KSe6U2 (space group Immm, No. 71)
functional: MS-B86bl
remark: doubtful: the k-mesh, or the interpolation on it, may be too coarse
net magnetic moment: 0.39 μB/atom

BaGdIO6 (space group P312, No. 149)
functional: PBEsol+U
net magnetic moment: 0.78 μB/atom

Co4Ir2MoNb (space group Cmmm, No. 65)
functional: BEEF-vdW
net magnetic moment: 0.15 μB/atom

L21 AlMn2V
functional: r2SCAN meta-GGA
remark: doubtful
net magnetic moment: 1.03 μB/atom
experiment: saturation moment per atom 0.455 μB (L2_1)

Pd7Rh2 (space group Fmmm, No. 69)
functional: HSE06 hybrid DFT
remark: doubtful
net magnetic moment: 0.70 μB/atom

VW3S7Te (space group P3m1)
functional: PBEsol+SOC
net magnetic moment: 0.06 μB/atom

CoRu3Sc2 (space group R-3m, No. 166), +1% strain applied along the [0001] axis
functional: DFT (PBEsol)
net magnetic moment: 0.07 μB/atom

FeMn2Ni2Pd (space group P3m1, No. 156)
functional: WC
net magnetic moment: 1.91 μB/atom

Cl4MnSr (space group P2/m, No. 10), ↑↑↓ spin order
functional: r2SCAN+rVV10
net magnetic moment: 0.28 μB/atom

D022 Pt3V (space group I4/mmm, No. 139), biaxial ε_∥ = -1.2%, (001) plane
functional: r2SCAN meta-GGA
net magnetic moment: 0.26 μB/atom
experiment: unstrained Pt3V (I4/mmm): saturation moment per atom 0.025 μB (4.2 K, high-field magnetization to 150 kOe)

CaCrO2 (space group P4/mmm, No. 123)
functional: r2SCAN+SOC
remark: not the ground state
net magnetic moment: 0.86 μB/atom

MnTe (space group P6_3/mmc, No. 194), (0001) biaxial strain, ε_∥ = +2%, ε_⊥ = 0
functional: DFT-LDA
net magnetic moment: 0.00 μB/atom

Na3NiO2 (space group P42/mnm), spins ferromagnetic
functional: DFT (PBEsol)
net magnetic moment: 0.17 μB/atom

Sc5TiZn6 (space group Immm, No. 71)
functional: DFT (PBEsol)
net magnetic moment: 0.07 μB/atom

UPSe (space group P4/nmm), +1.6% uniaxial strain along [001]
functional: PBEsol+SOC
net magnetic moment: 0.53 μB/atom
experiment: unstrained UPSe (I4/mmm): saturation moment per atom 0.3433 μB (5 K, spontaneous moment from easy-axis magnetisation)

CrTi2NbN4 (space group Cm), spins parallel
functional: OFR2
net magnetic moment: 0.24 μB/atom